| Crystal | Space group | System | Functional | Remark | Result | measured |
|---|---|---|---|---|---|---|
| Al<sub>3</sub>As<sub>2</sub>Sb | Imm2, orthorhombic | +1.6% uniaxial strain along [100] | PBEsol | doubtful | ε<sub>s</sub> 12.5 | - |
| HfZr2SiO8 | Amm2 | - | r2SCAN+rVV10 | doubtful: it includes the strain energy of another functional's geometry | formation energy from the elements -3.44 eV atom⁻¹ | - |
| TiNbCSi | R3m | at 5 GPa | PBE | - | electronic density of states near the Fermi level (within about 0.2 eV) 0.597 states/eV per atom; avg. Fermi velocity v<sub>F</sub> 4.158 10⁵ m/s | - |
| orthorhombic SiS2 | Ibam | -2.25% uniaxial strain along [010] | PET-MAD-S 1.6+D3(BJ) (machine-learned potential) | - | cell volume per atom 24.6 Å³/atom | unstrained SiS2 (Ibam): volume = 24.65 Å³/atom (diffraction) |